formula & space group & system & theory & remark & result & measured \\
\hline
CrO8RbS2 & P-3 & - & hybrid DFT (HSE06) & doubtful: it includes the strain energy of another functional's geometry & formation energy -1.87 eV/atom & - \\
CoSi & P213 & on the lattice of VSi & DFT (r2SCAN) & - & G_Hill 51.32 GPa; Young's modulus (Voigt–Reuss–Hill average) 52.83 GPa; stiffness matrix element C11 52.72 GPa; stiffness matrix element C12 -12.96 GPa; stiffness matrix element C44 69.24 GPa; Voigt-Reuss-Hill Poisson ratio ν_VRH -0.485 & unstrained CoSi (P213): C11 345.3 GPa (single crystal, 300 K), C12 131.3 GPa (single crystal, 300 K), C44 115.9 GPa (single crystal, 300 K) \\
GeP2O6F2 & P-3 & on the lattice of TiP2O6F2 & mBEEF & - & electron effective mass m* 0.81 mₑ & - \\
HfZrSn2O8 & Pm & - & hybrid DFT (HSE06) & - & calculated band gap 4.56 eV & - \\
Nb5Ta & P-62m & on the lattice of Hf5Ta & HSE12s+SOC & - & density of states within about 0.2 eV of the Fermi energy 1.457 states/eV per atom & - \\
AlIn3P2Sb2 & Pm & - & PET-MAD-S 1.6 (machine-learned potential) & - & G_Hill 25.49 GPa; Young's modulus (Voigt–Reuss–Hill average) 66.04 GPa; ω_max(Γ) of the simulation cell 401.8 cm-1; ΔE relative to the Fmm2 configuration 12.21 meV atom⁻¹; Voigt-Reuss-Hill Poisson ratio ν_VRH 0.295; empirically estimated Vickers hardness 3.849 GPa & - \\
Al2BCu4InS8 & C2 & +0.5% biaxial strain in the (001) plane & DFT-PBEsol & - & cell volume per atom 17.7 Å³/atom & - \\
Ge2W & I4/mmm & - & DFT (LDA) & - & density of states within about 0.2 eV of the Fermi energy 0.288 states/eV per atom; mean Fermi velocity ⟨vF⟩ 4.578 10⁵ m/s & - \\
MnCo2Pd5 & Cmmm & - & DFT-PBEsol & - & total magnetic moment per atom 1.14 μB per atom & - \\
Ta2CoIrGe2 & Pmc21 & +1.2% biaxial strain in the (100) plane & MACE-MPA-0 (machine-learned potential) & - & strain-induced change in total energy 3.536 meV atom⁻¹; mean in-plane stress σ∥ (positive = tensile) 3.049 GPa & - \\
F2H4MnO2 & C2/m & on the lattice of H4CuO2F2 & MS-PBEl & - & onset energy of strong light absorption (abs. coeff. 10/μm) 7.083 eV; reflectance R at λ = 589 nm 4.559 %; real refractive index (589 nm) 1.543; extinction coefficient at 589 nm 0.000; real refractive index (193 nm) 1.728; extinction coefficient at 193 nm 0.079 & - \\
BiCrO3 (bismuth chromite) & R3c & - & hybrid DFT (HSE06) & not the ground state & total magnetic moment per atom 0.60 μB per atom & BiCrO3 (C2/c): saturation moment per atom 0.01 μB (in a saturating field, approximate weak net moment of antiferromagnet, below 120 K) \\
AlGa3N3P & Imm2 & Cm order with 42% unlike pairs & AM05 & doubtful: it includes the strain energy of another functional's geometry & ΔE relative to the R3m configuration 21.54 meV atom⁻¹ & - \\
S2SeTe3Zn6 & P1 & at 4 GPa & DFT (r2SCAN) & - & orientationally averaged effective hole mass (harmonic average) 0.339 mₑ & - \\
Mn3AlB4 & Pmmm & -1% biaxial strain in the (001) plane & r2SCAN+rVV10 & doubtful & cell volume per atom 8.7 Å³/atom & - \\
CO2 (carbon dioxide) & Pbcn & at 4.5 GPa & DD-r2SCANH & - & calculated band gap 11.62 eV & - \\
MnFe3PdPt5 & Pmm2 & - & MACE-MPA-0 (machine-learned potential) & not the ground state & frequency of the lowest Γ-point optical mode (negative values denote imaginary frequencies) 42.80 cm-1 & - \\
CoFe8Pt3 & P2/m & - & DFT-PBEsol & - & total magnetic moment per atom 1.94 μB per atom & - \\
As2Ni3O8 & P-1 & - & PBEsol+DMFT & - & maximum dynamically screened moment of a d shell in the paramagnetic state 1.902 Bohr magnetons; largest equal-time local magnetic moment of any d shell 1.930 Bohr magnetons & - \\
HfRhGe & Pnma & - & r2SCAN+rVV10 & - & density of states within about 0.4 eV of the Fermi energy 0.582 states/eV per atom & - \\
HfSbV & I4/mmm & +1% biaxial strain in the (110) plane, other dimensions held & PBEsol+DMFT & - & calculated band gap 0.00 eV & - \\
Co6MnPt5 & Cmmm & - & PET-OMat-S (machine-learned potential) & - & frequency of the lowest Γ-point optical mode (negative values denote imaginary frequencies) 98.79 cm-1 & - \\
HgMoO4 (mercury(II) molybdate) & P2/c & - & hybrid DFT (HSE06) & - & calculated band gap 2.94 eV & - \\
Ga7Ge5 & Cm & - & DFT (r2SCAN) & - & mass per unit volume 6.407 g/cc; ⟨dNN⟩ 2.637 Å; lattice parameter a 5.624 Å; b lattice parameter 5.274 Å; lattice parameter c 15.08 Å; ∠(a, c) of the conventional cell 99.48 degrees & - \\